[WC] orthorhombic Pb4Ca2Te3Se3 in Pmmm, superlattice with a 1 + 1 repeat: calculated energy gap = 0.74 eV
[rSCAN] tetragonal magnesium cadmium selenide (MgCdSe2) in I-42d: E_form = -1.11 eV atom⁻¹
[PET-OMat-S (machine-learned potential)] tetragonal intermetallic Ta3Ni2 in I4/mmm: bulk modulus B_0 = 194 GPa
[HSEsol] GaSe (gallium(II) selenide), 2D form: calculated energy gap = 2.68 eV
[PET-OMAD-S (machine-learned potential)] monoclinic intermetallic Y2AuPb in P21/m: modulus of rigidity (Hill average) = 30.49 GPa, modulus of elasticity (Hill average) = 79.74 GPa, maximum zone-centre phonon frequency ω_max of the modelled cell = 155.0 cm^-1, Poisson's ratio ν_H in the Hill approximation = 0.307, polycrystalline longitudinal sound velocity = 3.413 km/s, shear sound speed (polycrystalline) = 1.799 km/s
[LDA] Fe2CoAl4 in I4/mmm: calculated energy gap = 0.00 eV
[HSE12s] monoclinic strontium calcium vanadium oxide (SrCaVO3) in P2/m, superlattice with a 1 + 1 repeat (remark: not the ground state): magnetization M = 0.50 Bohr magnetons per atom
[MACE-MPA-0 (machine-learned potential)] Rh3Ni in Pm-3m: modulus of rigidity (Hill average) = 119.6 GPa, modulus of elasticity (Hill average) = 310.1 GPa, C11 = 364.9 GPa, C12 = 198.4 GPa, C44 = 152.5 GPa, maximum zone-centre phonon frequency ω_max of the modelled cell = 197.8 cm^-1
[PET-OMAD-S (machine-learned potential)] tetragonal Ag2Mg2AsP in P4mm, superlattice with a 1 + 1 repeat: bulk modulus B_0 = 76 GPa
[r²SCAN] CrMoP2 in P-3m1, 1 + 1 superlattice: ρ = 6.532 g/cm^3, mean nearest-neighbor separation = 2.359 Å, cell length a = 3.165 Å, c-axis length = 6.152 Å, average distance d_avg from Mo to the 6 nearest atoms = 2.450 Å, average distance d_avg from Cr to the 6 nearest atoms = 2.328 Å
[LDA] CdTiAl2 in P4/mmm: calculated energy gap = 0.00 eV
[r²SCAN] cubic intermetallic HfFeAg4 in F-43m: E_form = 0.38 eV atom⁻¹
[TPSS] tetragonal zirconium tungsten silicide (Zr2WSi2) in P4/mbm: calculated energy gap = 0.00 eV
[PBEsol] Pd2Al in I4/mcm: cell volume per atom = 14.5 Å³ per atom
[EAM (force field)] Mo2NiPt in P2/m, 2 + 2 superlattice (remark: doubtful: it relaxed to a cell whose proportions differ from the given one's by over 8%): bulk modulus B_0 = 153 GPa
[r²SCAN] orthorhombic Cu2Ir2RuAgNb2 in Pmmm, superlattice with a 2 + 2 repeat: DOS within ~0.4 eV of E_F = 0.632 states/eV per atom
[PET-OMat-S+D3(BJ) (machine-learned potential)] BiSeCl in P63mc: cell volume per atom = 29.6 Å³ per atom
[r²SCAN] rhombohedral Sc2AsBi in R-3m: DOS within ~0.4 eV of E_F = 0.218 states/eV per atom
[PBEsol] tetragonal calcium platinum rhodium silicide (Ca2PtRhSi2) in P-4m2, superlattice with a 1 + 1 repeat: cell volume per atom = 19.3 Å³ per atom
[rev-vdW-DF2] B1 hafnium mononitride: calculated energy gap = 0.00 eV [experimental value: band gap = 0 eV (a metal, no gap)]
[HSE06] cubic intermetallic ScNi4Zn in F-43m: calculated energy gap = 0.00 eV
[r2SCAN+D3(BJ)] monoclinic PtZrSSe3 in Cm: ρ = 6.794 g/cm^3, mean nearest-neighbor separation = 2.511 Å, cell length a = 12.20 Å, b-axis lattice constant = 3.710 Å, c-axis length = 6.097 Å, angle β between the conventional lattice vectors a and c = 100.4 °
[r²SCAN] tetragonal intermetallic Cr4AlGa in P4/nmm, superlattice with a 2 + 2 repeat: DOS within ~0.4 eV of E_F = 0.714 states/eV per atom, modulus of rigidity (Hill average) = 114.0 GPa, Poisson's ratio ν_H in the Hill approximation = 0.265, polycrystalline longitudinal sound velocity = 7.211 km/s, shear sound speed (polycrystalline) = 4.076 km/s, Debye temperature (elastic) = 584.8 K
[r²SCAN] orthorhombic TiMg2GeO6 in Amm2, superlattice with a 2 + 2 repeat: cell volume per atom = 9.4 Å³ per atom